DFT results

HfTiO4 in I41/a by SevenNet-l3i5 (machine-learned potential) -> V/N 10.8 Å³/atom
AlB5N4P2 in P3m1, no. 156 by rev-vdW-DF2 -> formation energy from the elements -0.12 eV atom⁻¹
B1 carborundum, +3% (001) biaxial strain by GGA-PBEsol -> V/N 8.5 Å³/atom [lab value: unstrained SiC (R3m): volume 10.36 Å³/atom (diffraction)]
ordered Mg0.5Zn0.5WO4 in P2, no. 3, +2% (001) biaxial strain by MACE-MPA-0 (machine-learned potential) -> V/N 11.9 Å³/atom